Calculations on BiInTa$_2$O$_8$ (P$\bar{1}$) with r2SCAN yield an incompressibility of 147 GPa.

With r2SCAN+rVV10, we obtain for the (10-1) surface of Na3GdBr6 (P21/c) a surface energy γ of 0.28 J/m2.

With LDA, we obtain for a (110) slab of La$_4$Ni$_3$Ir (Pmm2) (no spin) a surface energy γ of 1.06 J/m2.

Calculations on LiSnSe$_2$ (Cm) with HSE06 yield a cell volume per atom of 26.8 Å3/atom.

With r2SCAN, we obtain for the (001) surface of ScC (Pnma) a surface energy γ of 2.00 J/m2.

With r2SCAN, we obtain for a (11$\bar{2}$0) slab of Hf$_6$PtSn$_2$ (P$\bar{6}$2m) a surface energy γ of 1.85 J/m2.

With r2SCAN, we obtain for CaCu$_6$Ga$_6$ (Immm) a cell volume per atom of 14.4 Å3/atom.

Calculations on a (110) slab of A15 Ta$_3$Au with r2SCAN yield a surface energy γ of 2.63 J/m2.

With r2SCAN, we obtain for Zr$_2$CdN (Cmcm) a D$_{calc}$ of 7.54 g/cc, a decomposition energy ΔE$_d$ (compound minus competing phases) of -19 meV/atom, a cohesive energy per atom of 5.40 eV per atom and a N(E$_F$) of 0.48 per eV per atom.

Calculations on Mn$_4$N$_3$ (P4/mmm) with r2SCAN yield an incompressibility of 149 GPa.

With r2SCAN, we obtain for Na$_2$Sn(SeO$_4$)$_2$ (R$\bar{3}$m) a cell volume per atom of 13.4 Å3/atom.

Calculations on Y4CoCu3 (Pmm2) with r2SCAN yield an incompressibility of 69 GPa.

With r2SCAN+rVV10, we obtain for a (01$\bar{1}$8) slab of Sb$_2$TeSe$_2$ (R3m) a surface energy γ of 0.33 J/m2.

With r2SCAN, we obtain for the (103) surface of HfNb2Re (Immm) a surface energy γ of 2.70 J/m2.

Calculations on MgRh3 (Imm2) with r2SCAN yield a D$_{calc}$ of 9.79 g/cc, a decomposition energy ΔE$_d$ (compound minus competing phases) of -11 meV/atom, a cohesive energy per atom of 4.77 eV per atom and a N(E$_F$) of 0.60 per eV per atom.

With r2SCAN+rVV10, we obtain for ordered Na$_{0.5}$Li$_{0.5}$GaSi$_2$O$_6$ (C2) a formation enthalpy of -2.75 eV per atom.

Calculations on Ba$_5$(BO$_3$)$_3$F (Pnma) with r2SCAN yield a formation enthalpy of -3.14 eV per atom.

With r2SCAN, we obtain for Sc$_4$SiTe$_3$ (P6$_3$/mmc) a cell volume per atom of 24.4 Å3/atom.

Calculations on perovskite CaCrO$_3$ with r2SCAN+U yield a formation enthalpy of -2.64 eV per atom.

Calculations on a (010) slab of Ca$_2$PN$_3$ (Cmce) with r2SCAN yield a surface energy γ of 0.89 J/m2.

Calculations on beta-sodium aluminate with r2SCAN+rVV10 yield an average electron effective mass of 0.44 m_e.

With r2SCAN, we obtain for Sr$_2$AgO$_3$ (Immm) a cell volume per atom of 15.7 Å3/atom.

Calculations on CsCl-type iron rhodium with r2SCAN yield a G-modulus of 86 GPa and a modulus of elasticity in tension of 229 GPa. In the lab, it shows a Young's modulus of 170 GPa (measured Young's modulus).

With r2SCAN, we obtain for BaSiO3 (P212121) a D$_{calc}$ of 4.41 g/cc, a decomposition energy ΔE$_d$ (compound minus competing phases) of 15 meV/atom and a cohesive energy per atom of 6.27 eV per atom. In the lab, it shows a density of 4.4 g/cm³ (given as specific gravity).